Within WC, CuAu-type NiPt is found to have a net magnetization of 0.5 μB/atom. When Ni0.5Pt0.5 (alloy, Fm-3m) is measured, the saturation moment per atom is 0.22 μB (average moment per atom).

CoFe(010) (P21/m, No. 11) (4.0 Å thick) was studied in PBEsol, where its net magnetization equals 2.3 μB/atom.

FeCoB2 (I-4m2) was studied in PBEsol, where its net magnetization equals 0.4 μB/atom.

Within PBE, FeMoSi2(001) (P21, No. 4) (4.7 Å thick) is found to have a net magnetization of 0.6 μB/atom.

Within PBE, D03 triiron aluminide(110) (4.1 Å thick) is found to have a net magnetization of 1.7 μB/atom.

NiO (nickel monoxide) (Fm-3m, No. 225) was studied in PBEsol (remark: not the ground state; doubtful), where its net magnetization equals 0.6 μB/atom.

Within WC, La6O12TiV (P-62m, No. 189) is found to have a net magnetization of 0.1 μB/atom.

GaSbV (P3112, No. 151) was studied in PBEsol, where its net magnetization equals 0.1 μB/atom.

The (010) surface of TiVO4 (Cmmm) (9.7 Å film) was studied in r2SCAN, where its net magnetization equals 0.2 μB/atom.

Within PBEsol, CoNiPt(11-20) (P3m1, No. 156) (6.5 Å thick) is found to have a net magnetization of 1.0 μB/atom.

Within PBE, Co5Ru(001) (P2/m, No. 10) (18.6 Å thick) is found to have a net magnetization of 1.5 μB/atom.

A (001) film of Ru2Al3 (about 14 Å thick, with Co for the outermost Al) was studied in PBEsol, where its net magnetization equals 0.5 μB/atom.

Within PBEsol, 2H-barium manganese trioxide (P63/mmc, No. 194) is found to have a net magnetization of 0.6 μB/atom.

Within PBEsol, Co2FeMn(010) (Immm, No. 71) (8.1 Å thick) is found to have a net magnetization of 2.4 μB/atom.

Within PBEsol, CrMnTe2(11-20) (P-3m1, No. 164) (6.1 Å thick) is found to have a net magnetization of 1.8 μB/atom.

Within PBEsol, a (100) film of VO2 (about 9 Å thick) is found to have a net magnetization of 0.3 μB/atom.